First-principles data

Formula & Space group & Case & Functional & Result & experiment \\
\hline
Be4NbSc3Si4 & No. 164 & - & r2SCAN meta-GGA & compression modulus 119 GPa & - \\
melilite-type Be2La2GeO7 & - & - & HSE06 hybrid DFT & atomic volume 12.1 Å^3/atom & volume 12.26 Å³/atom (diffraction) \\
LiCrO2 & Fd-3m & - & r²SCAN+U & compression modulus 146 GPa & LiCrO2 (R-3m): bulk modulus 161 GPa (powder, 300 K, synchrotron X-ray diffraction in a diamond anvil cell with neon) \\
Al2La3I4 & No. 11 & - & r2SCAN meta-GGA & spectral bandwidth of optical hyperbolicity 0.04 eV; C*ab 9; L* value 56; red–green coordinate a* 9; color coordinate b* 3; plasma energy (minimum over polarisation directions) 0.12 eV & - \\
ScTaO4 (scandium tantalate) & No. 109 & - & r2SCAN meta-GGA & static εr 39.1 & - \\
Cs3TaNb2O6F6 & Pc & - & r2SCAN meta-GGA & optical dielectric constant 3.35; frequency of the lowest-lying optic mode at the zone centre 36 cm^-1; highest zone-centre vibrational frequency including the LO shift 937 cm^-1; mean infrared-active phonon frequency 129 cm^-1 & - \\
Ag3O & No. 162 & - & r²SCAN+rVV10, for the best-conducting or the mean polarisation & ħω at interband Im ε = 1 (best-conducting or mean polarization) 0.34 eV & - \\
ordered Mg0.5Cd0.5S & No. 156 & - & r²SCAN+rVV10 & calculated bandgap 1.96 eV & - \\
Ti4NbN4 & I4/m & - & r2SCAN meta-GGA & compression modulus 264 GPa & - \\
Bi4BaRbCs2O12 & No. 123 & - & r²SCAN+rVV10 & total magnetic moment per atom 0.00 μB per atom & - \\
Ca4Pb6Si6O21Cl2 & P63/m & - & r²SCAN+rVV10 & volumetric mass density 5.68 g/cm³; formation energy ΔEcp relative to the most competing phases -13 meV atom⁻¹; E_coh 5.71 eV/atom & density 5.43 g/cm³ (nasonite, printed as specific gravity) \\
InSb-IV & Cmcm & - & the Boltzmann equation for a metal (on r²SCAN's electron-phonon coupling, with PBEsol's spin-orbit correction) & electron λ_mfp (300 K, r2SCAN, any SOC correction applied) 5.3 nm; phonon-limited electrical resistivity at 300 K (r2SCAN, including any spin-orbit correction) 28.96 micro-ohm cm; ρ(300 K) for 8 nm × 8 nm wire (r2SCAN, SOC-corrected where applicable) 27.1 micro-ohm cm; Drude momentum relaxation time of electrons at 300 K in r2SCAN, with any spin-orbit coupling correction included 4.3 fs; electrical resistivity anisotropy ratio (max/min) 5.26; lowest principal resistivity ρ_min at 300 K (phonon scattering only) 20.45 micro-ohm cm & - \\
calcium-ferrite-type Co2CaO4 & - & - & HSE06 hybrid DFT & calculated bandgap 3.55 eV & - \\
Al3Si & No. 221 & (110) facet & DFT (PBEsol) & E_surf 0.92 J m-2 & - \\
MoOF4 (molybdenum oxytetrafluoride) & No. 79 & - & r2SCAN meta-GGA & volumetric mass density 3.65 g/cm³; formation energy ΔEcp relative to the most competing phases 6 meV atom⁻¹; E_coh 4.61 eV/atom & - \\
Si16BC14N & P1 & - & HSE06 with spin-orbit coupling where it matters, averaged at 300 K, over all directions & avg. mh* at the HSE06 level 0.56 mₑ & - \\